compound  space group  lab value  theory  remark  volume [Å³/atom]
NaMgF3  Pnma  volume = 11.15 Å³/atom (25 K, diffraction)  revPBE  -  12.3
orthorhombic Tl<sub>3</sub>AsS<sub>4</sub>  #62  volume = 27.39 Å³/atom (diffraction)  RPBE  it relaxed far from the starting structure  37.4
calcite-type cadmium carbonate  -  volume = 11.39 Å³/atom (diffraction)  vdW-DF3-opt2  -  11.5
hexagonal CuH (copper hydride)  #186  volume = 8.36 Å³/atom (diffraction)  LAK  -  8.4
B2 RuSc  #221  volume = 16.43 Å³/atom (diffraction)  DFT-PBEsol  -  15.9
cubic AuEr  #221  volume = 22.08 Å³/atom (diffraction)  BLYP  -  23.8
antifluorite Li2Te  Fm-3m  volume = 22.93 Å³/atom (diffraction)  r2SCAN+D3  -  22.3
α-bismuth ferrite  -  volume = 12.36 Å³/atom (296 K, diffraction)  hybrid DFT (HSE06)  -  12.6
D024 Pd<sub>3</sub>Zr  -  volume = 15.74 Å³/atom (diffraction)  revTPSS  -  15.7
AlB2-type YB2  P6/mmm  volume = 11.98 Å³/atom (diffraction)  LAK  -  12.3
Zr2Ga  I4/mcm  volume = 20.39 Å³/atom (diffraction)  LAK  -  21.5
β-potassium borohydride  -  volume = 12.01 Å³/atom (diffraction)  DFT-PBE  -  12.5
scheelite-type sodium periodate  -  volume = 14.18 Å³/atom (diffraction)  r2SCAN+rVV10  -  13.5
fluorite-type mercuric fluoride  -  volume = 14.17 Å³/atom (diffraction)  DFT (r2SCAN)  -  14.3
orthorhombic Cs<sub>2</sub>Sb  #62  volume = 46.27 Å³/atom (diffraction)  vdW-DF3-opt2  -  46.6
ferroelectric lithium tantalate  -  volume = 10.56 Å³/atom (diffraction)  LAK  -  10.7
hexagonal AlSc<sub>2</sub>  #194  -  vdW-DF2  -  21.8
orthorhombic MgCr<sub>2</sub>O<sub>4</sub> (magnesium chromite)  #63  MgCr2O4 (Fd-3m): volume = 10.33 Å³/atom (diffraction)  r2SCAN+D4  -  9.2
sursassite (Mn<sub>2</sub>Al<sub>3</sub>Si<sub>3</sub>O<sub>14</sub>H<sub>3</sub>)  -  volume = 9.33 Å³/atom (diffraction)  optB88-vdW  -  9.2
HfAu3  Pmmn  -  DFT-PBEsol  -  17.5
rock-salt hafnium carbide  -  -  MS2  -  12.3
monoclinic V<sub>6</sub>O<sub>13</sub> (hexavanadium tridecaoxide)  #12  volume = 11.49 Å³/atom (diffraction)  r2SCAN+rVV10  -  11.3
monoclinic NaB<sub>3</sub>O<sub>5</sub> (sodium triborate)  #14  volume = 11.12 Å³/atom (diffraction)  AM05  -  11.5
SrO2  I4/mmm  volume = 13.76 Å³/atom (diffraction)  RPBE  -  15.4